1. Li3PO4 (I-42m): DSH calculated smallest direct gap 11.30 eV; vs experiment: Li3PO4 (Pnma): optical gap = 8.16 eV (single crystal, 293 K, optical absorption edge at K = 100 cm-1)
2. orthorhombic Ga5AlN6 (No. 65), +1% biaxial strain in the (001) plane: HISS calculated smallest direct gap 3.117 eV
3. GeSi2C3 (Cm), -1% biaxial strain in the (001) plane: GGA-PBEsol (remark: doubtful: the gap is so narrow that the bands may be crossed or inverted) calculated smallest direct gap 1.787 eV
4. Cs2N3Br (P4/mbm): HSE calculated smallest direct gap 5.190 eV
5. InBAl6N8 (P3m1): HISS calculated smallest direct gap 3.048 eV
6. zinc-blende GaN (F-43m), -2% biaxial strain in the (110) plane: RS-DDH calculated smallest direct gap 3.202 eV; vs experiment: unstrained GaN (zincblende, F-43m): band gap = 3.3 eV (0 K, direct)
7. trigonal CsPdO6Br (No. 149), on the lattice of CsPdO6I: r²SCAN calculated smallest direct gap 1.552 eV
8. tetragonal LaTaO4 (lanthanum tantalate) (No. 141): r2SCAN+rVV10 calculated smallest direct gap 5.071 eV
9. zinc-blende SiGe (F-43m), +3% shear strain between [001] and [110]: HSE calculated smallest direct gap 2.342 eV
10. CaInP (P3m1): GGA-PBEsol calculated smallest direct gap 1.097 eV
11. trigonal Sc2O2S (scandium oxysulfide) (No. 164), -4.5% uniaxial strain along [0001]: HSE calculated smallest direct gap 4.088 eV
12. tetragonal Mg3BN3 (magnesium boron nitride) (No. 123), +1.6% biaxial strain in the (001) plane: MN12-SX calculated smallest direct gap 1.397 eV
13. orthorhombic ZnAsInS4 (No. 74): DD-r2SCANH calculated smallest direct gap 2.298 eV
14. tetragonal ordered CdS0.5Se0.5 (No. 115), +4.5% biaxial strain in the (110) plane: evGW@r2SCAN calculated smallest direct gap 1.573 eV
15. RbAsCl3F (P1), -4.5% biaxial strain in the (001) plane: LDA calculated smallest direct gap 3.648 eV
16. orthorhombic ScWN3 (No. 40): GW (G0W0@HSE06) calculated smallest direct gap 2.838 eV